Computed values

1. hexagonal boron nitride, +1% biaxial strain parallel to (0001): DFT-LDA calculated band-gap energy 3.31 eV [expt.: unstrained BN (hexagonal, P63/mmc): band gap 6.4 eV (approximate)]
2. Ga2AlP3 (No. 36), Cmc21-type order, 56% pairs of dissimilar atoms: r2SCAN meta-GGA calculated band-gap energy 1.94 eV
3. In4TeSe2S (No. 156): PBE+D3(BJ) calculated band-gap energy 0.27 eV
4. diamond (carbon): HSE06 hybrid DFT calculated band-gap energy 5.32 eV [expt.: band gap 5.5 eV (diamond, 298 K)]
5. In3Al2GaSe6, 2D form, in-plane ε_xx = ε_yy = +1.5%: PBE0@PBE calculated band-gap energy 3.12 eV
6. InAlPAs (No. 156), using the InGaPAs cell parameters: HSEsol calculated band-gap energy 1.28 eV
7. trivanadium tetrasulfide (No. 176), [11-20] axis strained by +1.6%, remaining dimensions unchanged: DFT (PBE) calculated band-gap energy 0.00 eV
8. SrMg2Pb (No. 123): r2SCAN meta-GGA calculated band-gap energy 0.00 eV
9. HfSSe (No. 156): GW (G0W0 from PBE) calculated band-gap energy 1.27 eV
10. LuYTa2O8 (C2): DFT (PBEsol) calculated band-gap energy 4.04 eV
11. elpasolite Cs2NaBiF6 (Fm-3m), on the lattice of Cs2NaYF6: PBE0@PBE calculated band-gap energy 7.24 eV
12. wurtzite ZnO (P63mc): HSE03 calculated band-gap energy 2.26 eV [expt.: band gap 3.2 eV (300 K)]
13. CdZn3O4 (No. 8), +0.75% biaxial strain parallel to (001): HSE06@PBE calculated band-gap energy 1.89 eV [expt.: CdZn3O4 (alloy, P63mc): band gap 2.46 eV (film, near-band-edge luminescence)]
14. GeSiO4 (No. 65): HSE06@PBE calculated band-gap energy 5.37 eV
15. matlockite-type SrFBr (P4/nmm), +5.4% shear strain between [001] and [110]: GW (G0W0 from PBE) calculated band-gap energy 7.58 eV
16. Al2AsSb (No. 160): HSE06@PBE calculated band-gap energy 1.08 eV